Calculated properties

| compound | space group | system | method | remark | result | measured |
|---|---|---|---|---|---|---|
| TiMoCu | P4/nmm | (100) plane strained biaxially by +0.75% | TASK | - | near-Fermi-level density of states (DOS, window half-width ≈ 0.2 eV) 0.459 states/eV per atom | - |
| barium nitride hydride | P-3m1 | - | r²SCAN+D3(BJ) | - | atomic volume 22.5 Å^3/atom | Ba2NH (R-3m): volume 23.97 Å³/atom (293 K, diffraction) |
| NaLiMgSe2 | I-4m2 | - | SCAN0 | - | atomic volume 22.8 Å^3/atom | - |
| ordered Ca0.75Sr0.25O | Cmmm | - | MACE-MPA-0 (machine-learned potential) | - | arithmetic mean of the Voigt and Reuss shear moduli 70.55 GPa; VRH Young's modulus 172.1 GPa; ν_VRH 0.220; longitudinal wave velocity of the polycrystalline aggregate 7.223 km/s; speed of sound (shear waves, polycrystal) 4.328 km/s; θD from the mean sound velocity 578.3 K | - |
| Y2H2SeS3 | Pm | uniaxial strain ε = +1.5% along [010] | r²SCAN+D3(BJ) | without LO-TO splitting | top zone-centre optical mode 2647 cm^-1 | - |
| alpha-calcium fluoride | - | (110) plane strained biaxially by +2% | HSE06 | - | calculated band gap 9.21 eV | unstrained CaF2 (Fm-3m): band gap 11.8 eV |
| CsLiH2 | R3m | - | PBEsol | - | lowest ω_opt(Γ) (< 0 if imaginary) -124.5 cm^-1; ⟨ε∞⟩ 4.179; mean long-wavelength refractive index 2.044; Δn (ne − no) 0.098 | - |
| alpha-cristobalite SiO2 | P41212 | +2% uniaxial strain along [001] | PBEsol | - | atomic volume 15.2 Å^3/atom | unstrained SiO2 (P41212): volume 14.35 Å³/atom (diffraction) |
| Cr3Si-type Mo3Pt | - | - | r2SCAN | - | arithmetic mean of the Voigt and Reuss shear moduli 88.48 GPa; VRH Young's modulus 240.5 GPa; C11 517.9 GPa; C12 167.9 GPa; C44 53.95 GPa; ν_VRH 0.359 | - |
| YTi2N3 | P-3m1 | - | PBEsol | - | near-Fermi-level density of states (DOS, window half-width ≈ 0.2 eV) 0.338 states/eV per atom; arithmetic mean of the Voigt and Reuss shear moduli 163.5 GPa; VRH Young's modulus 401.6 GPa; C11 434.6 GPa; C12 115.5 GPa; C13 165.3 GPa | - |
| CaIn2Ga2 | P-3m1 | - | PBEsol | without LO-TO splitting | top zone-centre optical mode 193 cm^-1 | - |
| ZrSnBr8 | P2 | - | r²SCAN+D3(BJ) | doubtful | mh* (harmonic average over directions) 1.484 mₑ | - |
| Ti2GaN | R-3m | - | PBEsol | - | formation enthalpy -1.30 eV atom⁻¹ | - |
| ScZrP2 | R-3m | - | PBEsol | - | near-Fermi-level density of states (DOS, window half-width ≈ 0.2 eV) 0.377 states/eV per atom; average Fermi velocity 6.337 10⁵ m/s; arithmetic mean of the Voigt and Reuss shear moduli 76.52 GPa; VRH Young's modulus 190.6 GPa; C11 223.2 GPa; C12 61.65 GPa | - |
| CaMg5Se6 | C2/m | +1% biaxial strain in the (100) plane | r²SCAN+rVV10 | - | strain energy Es 1.779 meV per atom; average in-plane stress (tensile positive) 1.323 GPa | - |
| TaRuRh2 | P4/mmm | - | HSE06 | - | C13 197.4 GPa; C33 507.1 GPa; C44 216.9 GPa; ν_VRH 0.253; longitudinal wave velocity of the polycrystalline aggregate 6.174 km/s; speed of sound (shear waves, polycrystal) 3.553 km/s | - |